DFT results

Compound & Space group & System & Method & Remark & Result & experimental value \\
\hline
Cd₄Hg₂Se₅Te & P3m1 & - & DFT-LDA & - & calculated occupied-unoccupied gap 0.000 eV & - \\
Heusler TiNi₂Ga & - & - & DFT (PBEsol) & - & E_form -0.57 eV/atom & formation enthalpy -170 kJ/mol, or -0.4405 eV/atom (298 K, direct reaction calorimetry) \\
Pd₇Te & Fm-3m & neutral missing Pd atom (v_Pd) (next to 12 Pd), in the tellurium-rich limit, using a cell of 32 atoms & PET-OMat-S (machine-learned potential) & - & defect formation energy 1.18 eV & - \\
Sr2Zn3Ga4Ge & P-4m2 & neutral Ge-on-Zn antisite (4-fold site), 30-atom cell & HSE06 hybrid DFT & - & DOS near E_F (about ±0.4 eV) 0.254 states/eV per atom & - \\
BiSBr & P2₁/m & 2D form, thickness of 2 layers & DFT-LDA & - & calculated E_g^dir 1.806 eV & BiSBr (Pnma): smallest direct gap 2.25 eV (nanostructure, optical absorption) \\
Sc₃ZnAl₃Ge₂ & P31m & Sn atom occupying a Ge lattice site (Sn_Ge), 1/6 substitution & DFT-LDA & - & DOS near E_F (about ±0.4 eV) 0.487 states/eV per atom & - \\
NaCl-type SnSe (110) surface & - & 8.4 Å thick film & revTPSS & - & specific surface energy 0.25 J/m² & - \\
periclase (MgO) & - & Re atom occupying a Mg lattice site (Re_Mg), 1/27 substitution & r2SCAN meta-GGA & - & a 4.214 Å; avg. dopant–NN distance (6 neighbors) 2.185 Å; lattice volume change on a per-atom basis 0.679 % & - \\
MgSn₃PbSe₅ & Cm & - & r2SCANh & doubtful: it includes the strain energy of another functional's geometry & energy of mixing ΔE_mix (reference states: MgPb₄Se₅ and MgSn₄Se₅, both in space group C2/m) 0.533 meV/atom & - \\
L12 TiPd₃ & Pm-3m & Nb atom occupying a Ti lattice site (Nb_Ti), 1/8 substitution & HSE12s & doubtful & DOS near E_F (about ±0.4 eV) 0.652 states/eV per atom & - \\
ordered Ta₀.₉₃₇₅Nb₀.₀₆₂₅ & Cmmm & Ti atom occupying a Ta lattice site (Ti_Ta) (site 2 of 7), 1/45 substitution & DFT (PBEsol) & - & DOS near E_F (about ±0.4 eV) 1.345 states/eV per atom & - \\
Cr₄SnS₈ (110) surface & F-43m & 10.6 Å thick film & HSE06 hybrid DFT & doubtful: it includes the strain energy of another functional's geometry & specific surface energy 0.99 J/m² & - \\
LaRu₂B₂ & Fddd & - & r2SCAN meta-GGA & - & E_form -0.60 eV/atom & - \\
Li4IrO4 & I4/m & - & DFT (PBEsol) & not the ground state & incompressibility 57 GPa & - \\
Nb₂FePtSn₂ & I-42d & neutral missing Nb atom (v_Nb), 24-atom supercell, referenced to the pure elements & r2SCAN+rVV10 & doubtful: it includes the strain energy of another functional's geometry & defect formation energy 2.60 eV & - \\
Ga₄N₃As & Cm & - & HSE06 hybrid DFT & doubtful: it includes the strain energy of another functional's geometry & E_form -0.20 eV/atom & - \\
H2CuFe2As2O10 & P-1 & Sn substituting for As, 1 in 4 & r2SCAN+rVV10 & not the ground state & M_tot per cell 21 μ_B; maximum spin magnetic moment on a single atom 4.023 μ_B & - \\
CsGeBiBr6 & P312 & Sb substituting for Bi, 25% Sb & HSE06 hybrid DFT & - & calculated max. energy gap near E_F 3.463 eV; calculated occupied-unoccupied gap 3.463 eV & - \\
CaGa₂As₂O₇ & R32 & neutral missing As atom (v_As), 36-atom supercell, referenced to the pure elements & HSE06 hybrid DFT & doubtful & defect formation energy 8.32 eV & - \\
Hf₆Al₂N (111) surface & Fm-3m & 5.0 Å thick film & r2SCAN meta-GGA & - & mean NN distance 2.362 Å; z_max − z_min of the slab's atomic positions 2.554 Å; minimum interatomic distance 2.176 Å & - \\
ordered HfSn₀.₅Ge₀.₅O₄ & Pm & F atom occupying an O lattice site (F_O) (site 5 of 8), 1/16 substitution & r2SCAN meta-GGA & - & substitutional energy 0.74 eV & - \\
KPb₂C₂O₆F & P6₃/mmc & 2D form, thickness of 2 layers & HSE06+D3 & - & cleaving energy 0.42 J/m² & - \\
SrY₂O₄ & Cmcm & - & MACE-MPA-0+D3(BJ) (machine-learned potential) & - & Voigt–Reuss–Hill shear modulus 60.97 GPa; Hill Young's modulus E_H 157.2 GPa; Poisson's ratio from the Hill-averaged bulk and shear moduli 0.289 & SrY2O4 (CaFe2O4 type, orthorhombic, Pnma): Young's modulus 162 GPa (ceramic, 298 K, about 99% dense, ultrasonic pulse-echo); SrY2O4 (Pnma): shear modulus 64 GPa (polycrystal, 99% dense, ultrasonic pulse-echo) \\
ordered Mg₀.₄Cd₀.₆Se₀.₂S₀.₂Te₀.₆ & C222₁ & - & r2SCAN meta-GGA & - & conduction-band effective mass 0.17 m_e & - \\
Ti4BTe2 & I4/m & neutral Te vacancy, 28-atom cell & r2SCAN meta-GGA & doubtful: the average over energy may be far from the value at the Fermi level itself, and can even change the other way & DOS near E_F (about ±0.4 eV) 0.825 states/eV per atom & - \\
Ga₂BP₃ (11-20) surface & P3m1 & 5.4 Å thick film & HSE06 hybrid DFT & - & E_vac − E_CBM 5.06 eV & - \\
ScFeIrRh (110) surface & F-43m & 4.4 Å thick film & BEEF-vdW & - & magnetic moment 0.87 μB per atom & - \\
Ti3CuAl2 & P2/m & (001) surface, 6.8 Å film & EAM (force field) & - & specific surface energy 1.26 J/m² & - \\
V₄W₃Cr & P4/mmm & - & r2SCAN+rVV10 & - & atomic volume 13.8 Å³ per atom & - \\
Cu2ZnAlTe4 & I-42m & neutral Al-on-Cu antisite, 32-atom cell & r2SCAN meta-GGA & - & DOS near E_F (about ±0.4 eV) 0.305 states/eV per atom & - \\
ordered In₀.₈Ga₀.₂As₀.₈Sb₀.₂ (010) surface & Cm & 6.5 Å thick film & HSE06 hybrid DFT & - & ionisation energy 5.23 eV & - \\
Rb₂WBr₆ (111) surface & Fm-3m & 6.0 Å thick film & DFT (PBEsol) & - & WF 4.15 eV & - \\